ZnInGaSnN4 (space group Amm2) (Cm order with 50% unlike pairs) was studied in DFT-r2SCAN, where its density equals 6.515 g/cm³, its mean distance to the nearest neighbour equals 2.012 Å, its lattice constant a equals 6.773 Å, its lattice constant b equals 6.714 Å and its lattice constant c equals 9.521 Å.
orthorhombic B3Ni4 (under 9 GPa pressure) was studied in DFT-r2SCAN, where its lattice constant a equals 11.72 Å, its lattice constant b equals 2.950 Å, its lattice constant c equals 6.448 Å, its density equals 7.959 g/cm³, its mean distance to the nearest neighbour equals 1.968 Å and its shortest distance from Ni to its first shell of neighbours equals 1.987 Å. As measured, B3Ni4 (Pnma) has a = 11.954, b = 2.982, c = 6.568 Å (diffraction, on the paper's own axes). As measured, B3Ni4 (o-B3Ni4, orthorhombic, Pnma) at ambient pressure has a density of 7.55 g/cm³.
Within MACE-MPA-0 (machine-learned potential), copper indium sulfide (space group Aem2) is found to have a shear modulus (Hill average) of 20.90 GPa, a Young's modulus (Hill average) of 56.08 GPa, a highest zone-centre vibration of the computed cell of 322.5 cm⁻¹, an energy relative to the I-42d order of 30.74 meV/atom, a Poisson's ratio (Hill average) of 0.342 and a longitudinal speed of sound in a polycrystal of 4.353 km/s.
Sr3Fe2O4F2 (space group I4/mmm) was studied in DFT-PBEsol, where its elastic constant C13 equals 60.72 GPa, its elastic constant C33 equals 157.0 GPa, its elastic constant C44 equals 21.13 GPa, its largest spin moment on one atom equals 2.462 μB, its Poisson's ratio (Hill average) equals 0.304 and its longitudinal speed of sound in a polycrystal equals 5.270 km/s.
Within DFT-PBEsol, GeSe6Sn5 (space group C2/m) is found to have a volume of 25 Å³ per atom.
Ba4Ta2O9 (space group P63/m) (at 4 GPa) was studied in MACE-MPA-0+D3(BJ) (machine-learned potential), where its volume equals 17 Å³ per atom. Experiment gives Ba4Ta2O9 (P63/m) at ambient pressure a volume of 17.83 Å³/atom (diffraction).
Within DFT-HSE06, Ag2HgSSiTe3 (space group Cm) is found to have a formation energy of -0.3 eV per atom.
Within DFT-HSE06, NiPW (space group P-62m) is found to have a calculated band gap of 0.0 eV.